First-principles data

Compound, Space group, Method, Energy of formation [eV per atom], expt.
K2 Ni1 O6 Se2, R-3m, r2SCAN meta-GGA, -1.4, -
La1 Ni4 Zn1, Cmmm, r2SCAN meta-GGA, -0.3, -
Cs3AuO, P63/mmc, r2SCAN meta-GGA, -0.8, -
S3 Sb2, P2_1, r2SCAN+rVV10, -0.3, "S3 Sb2 (Pnma): formation enthalpy -129.7 kJ/mol, or -0.2689 eV/atom (powder, 298 K, direct synthesis calorimetry)"